Simulation summary

Within rVV10, Lu_Y in orthorhombic OSe2SnY (Cmme) (1 in 6) is found to have a D(E) averaged from about 0.4 eV below to about 0.4 eV above EF of 0.221 states/eV per atom.

Within PBEsol+DMFT, orthorhombic AsCrTe (Pca2_1) is found to have a maximum PM-phase persistent d-shell moment of 3.367 Bohr magnetons and a max. instantaneous d moment of 3.575 Bohr magnetons.

Mg substituting for As (next to 3 Pd and 6 Y) in YPdAs (P31m) (1 in 9) was studied in r2SCAN meta-GGA, where its calculated energy gap between occupied and unoccupied states equals 0.000 eV.

monoclinic Nb5P8Ta3 (Cm) was studied in r2SCAN meta-GGA, where its unit-cell parameter a equals 15.19 Å, its cell parameter along the b axis equals 3.332 Å and its lattice constant c equals 11.91 Å.

Te substituting for I in Bi2Se2ClI (P3m1) (1 in 4) was studied in LDA (VWN) (remark: doubtful: the moment doesn't fit the electron count, so bands are partly filled on this k-mesh), where its total spin magnetic moment of the cell equals 0.685 Bohr magnetons and its highest spin moment of any atom equals 0.162 Bohr magnetons.

Within AM05, Sb_Bi in tetragonal BiInPt5 (P4/mmm) (1 in 4) is found to have a D(E) averaged from about 0.4 eV below to about 0.4 eV above EF of 0.361 states/eV per atom.

hexagonal AlCaMg (P-62m) was studied in DFT (PBEsol), where its lowest optical phonon frequency at Γ (imaginary shown as negative) equals 122.1 cm-1.

Within r2SCAN meta-GGA, Fe substituting for Pd in Na2PdH4 (I4/mmm) (1 in 4) (remark: doubtful) is found to have a highest spin moment of any atom of 1.741 Bohr magnetons.

monoclinic Ga2Ge2O7 (C2/m) was studied in SevenNet-0 (machine-learned potential), where its lowest optical phonon frequency at Γ (imaginary shown as negative) equals -58.56 cm-1.

Within r2SCAN meta-GGA, Fe_Co (site 2 of 2) in orthorhombic Al6Co2Ni3Rh (Amm2) (1 in 4) is found to have a substitution energy E_sub of 0.53 eV.

Neutral V_F (site 1 of 3) in a sheet of F8Ge2Sn (33-atom cell) was studied in HISS (remark: doubtful), where its IP equals 6.82 eV.

Within DFT (PBEsol), Ta_Ti (site 3 of 3) in trigonal Al2C2Ti3V (P-3m1) (5.56% Ta) is found to have a D(E) averaged from about 0.4 eV below to about 0.4 eV above EF of 0.450 states/eV per atom.

In experiments on undoped MgMoO4 (C2/m), the band gap is 4.97 eV (single crystal, optical absorption edge). Zr_Mo (site 1 of 2) in β-MgMoO4 (1 in 4) was studied in AM05, where its calculated widest DOS gap near the Fermi level EF equals 2.918 eV and its calculated energy gap between occupied and unoccupied states equals 0.000 eV.

Neutral V_Cu in tetragonal Ag5Cu (P4/mmm) (24-atom cell) was studied in HSE06 hybrid DFT, where its D(E) averaged from about 0.4 eV below to about 0.4 eV above EF equals 0.237 states/eV per atom.

A sheet of InSe2 (C2/m) (3 layers) was studied in r2SCAN+D3(BJ), where its E_vac − E_CBM equals 5.21 eV.

tetragonal Pd2PrSi2 (I4/mmm) was studied in r2SCAN meta-GGA (remark: not the ground state; doubtful: the cell isn't fully relaxed), where its net magnetization equals 0.46 Bohr magnetons per atom.

Cr_In in CuAu-type CuInS2 (1 in 8) was studied in r2SCAN meta-GGA, where its calculated energy gap between occupied and unoccupied states equals 0.000 eV.

Within r2SCAN+D3(BJ)+SOC, a neutral Sn vacancy (site 1 of 4) in Sn4S5Te3 (P3m1) (36-atom cell) is found to have a D(E) averaged from about 0.4 eV below to about 0.4 eV above EF of 0.274 states/eV per atom.

The (11-20) surface plane of rhombohedral Al2CaPt (R3m) (4.3 Å film) was studied in HSE06 hybrid DFT, where its calculated band gap Eg equals 0.00 eV.

Neutral Cl_i in monoclinic ClCsF2 (C2/m) (32-atom cell) was studied in DFT-LDA, where its total spin magnetic moment of the cell equals 1 Bohr magnetons and its highest spin moment of any atom equals 0.585 Bohr magnetons.

tetragonal AlInSrTe4 (P4/nbm) was studied in PET-MAD-S 1.6+D3(BJ) (machine-learned potential), where its GH equals 15.94 GPa, its isotropic Young's modulus in the Voigt–Reuss–Hill (VRH) scheme equals 39.92 GPa, its single-crystal elastic constant C11 equals 42.32 GPa, its single-crystal elastic constant C12 equals 19.73 GPa, its single-crystal elastic constant C13 equals 14.37 GPa and its single-crystal elastic constant C33 equals 61.55 GPa.

Within RS-DDH, tetragonal BLiSe2 (I-42d) is found to have a calculated band gap Eg of 3.05 eV.

Hf2TiVO8 (Imm2) was studied in r2SCAN meta-GGA (remark: doubtful: the cell and its end members may not have kept one structure), where its energy of mixing ΔE_mix (reference states: HfVO4 and HfTiO4, both in space group I41md) equals 6.310 meV per atom.

Within r2SCAN meta-GGA, Te_I (site 1 of 3) in orthorhombic CsI5Rb4 (Immm) (1 in 15) is found to have a total spin magnetic moment of the cell of 1 Bohr magnetons.